## niobium [Cccm]
GGA-PBEsol results
calculated VBM–CBM gap: 0.0 eV
experiment: Nb (Im-3m): band gap 0 eV (a metal, no gap)

## Hf2SSe3 [C2/m]
rVV10 results
calculated VBM–CBM gap: 0.5 eV
experiment: Hf2SSe3 (alloy, P-3m1): band gap 1.35 eV (300 K, optical absorption edge)

## Cu2MgSc [Fm-3m], +1% (111) biaxial strain
HSE06 results
calculated VBM–CBM gap: 0.0 eV

## F6PRh [R-3]
WC results
calculated VBM–CBM gap: 1.1 eV

## Cu2HgGeS3Se [Cm]
HSE06 results
calculated VBM–CBM gap: 1.0 eV

## CClO2Pb [C2/m], +1% (010) biaxial strain
SOGGA results
calculated VBM–CBM gap: 2.8 eV

## AgAuC2Ir2Lu4 [I4/mmm], [100]–[001] shear strain: +1.12%
HISS results
calculated VBM–CBM gap: 0.0 eV

## BaScGeF [P4/nmm], +2% biaxial strain in the (110) plane
r²SCAN+D3(BJ) results
calculated VBM–CBM gap: 0.8 eV

## GePdTe [Pmn21]
HISS+SOC results
calculated VBM–CBM gap: 0.0 eV

## TaW3 [Pmm2]
GGA-PBEsol results
calculated VBM–CBM gap: 0.0 eV

## NiAs-type barium oxide, +1% (10-10) biaxial strain
GGA-PBEsol results
calculated VBM–CBM gap: 2.4 eV
experiment: unstrained BaO (rocksalt, Fm-3m): band gap 4.0 eV

## CdNiPbRu [F-43m]
r²SCAN-L results
calculated VBM–CBM gap: 0.0 eV